Calculated properties

In experiments on Si3N4 (phase not stated), the mean surface energy is 1.8 J/m² (clean powder). We ran LDA on the (0001) surface of β-silicon nitride (t$_{film}$ = 7.3 Å) and found that its surface energy per unit area is 3.27 J m-2.
When a neutral Rh vacancy (9-fold site) in Rh2Al5 (P63/mmc) (28-atom cell) is calculated with SCAN, the density of electronic states g(E) within roughly 0.4 eV on either side of the Fermi level is 0.211 states/eV per atom.
When the (110) surface of L21 VMn$_2$Al (t$_{film}$ = 4.1 Å) is calculated with r2SCAN+rVV10 (remark: doubtful), the calculated bandgap is 0.00 eV.
We ran PW91 on SnGeSi6 (Amm2) (remark: doubtful: it includes the strain energy of another functional's geometry) and found that its energy relative to the composition-weighted average of GeSi$_3$ and SnSi$_3$ in their Cmcm forms is -8.084 meV per atom.
When a two-dimensional structure of ordered InBr$_{0.25}$Cl$_{0.75}$ is calculated with BLYP (remark: doubtful), the ionization potential is 5.00 eV.
We ran PET-OMat-S (machine-learned potential) on ordered InP$_{0.5}$As$_{0.5}$ (P2$_1$3) and found that its arithmetic mean of the Voigt and Reuss shear moduli is 25.51 GPa, its polycrystalline Young's modulus (Hill) is 65.38 GPa, its elastic constant C$_{11}$ is 85.53 GPa, its elastic constant C$_{12}$ is 32.04 GPa, its elastic constant C$_{44}$ is 24.72 GPa and its ν (Hill average) is 0.281.
We ran LDA on a Sb$_{\mathrm{Se}}$ center in pyrite-type palladium diselenide (substituted fraction x = 1/16) (remark: doubtful: it includes the strain energy of another functional's geometry) and found that its substitutional energy is -0.34 eV.
When AlN (P63mc) is measured, the electron affinity is 1.9 eV. When the (110) surface of zinc-blende aluminum nitride (t$_{film}$ = 9.3 Å) is calculated with PBE0@PBE, the conduction band minimum below the vacuum level is 2.33 eV.
When a S$_{\mathrm{P}}$ center (next to 1 Al and 3 Ga) in Ga$_2$AlP$_2$Sb (P3m1) (substituted fraction x = 1/8) is calculated with GGA-PBEsol (remark: doubtful: it includes the strain energy of another functional's geometry), the substitutional energy is 0.08 eV.
When HfPdSi (Pnma) is calculated with GGA-PBE (remark: doubtful: it includes the strain energy of another functional's geometry), the E$_{form}$ is -0.95 eV/atom.
When Mg0.2Zn0.8O (wurtzite, P63mc) is measured, the band gap is 3.58 eV (film, 300 K, UV-Vis transmittance and reflectance). When ordered Mg$_{0.2}$Zn$_{0.8}$O (R3m) is calculated with PBE+D4, the calculated widest band gap in the vicinity of the Fermi level is 0.912 eV and the calculated HOMO-LUMO energy gap ΔE$_{HL}$ is 0.912 eV.
We ran GGA-PBEsol on the (10$\bar{1}$0) surface of Hf$_3$CN$_2$ (P6$_3$22) (t$_{film}$ = 14.2 Å) and found that its surface energy per unit area is 3.36 J m-2.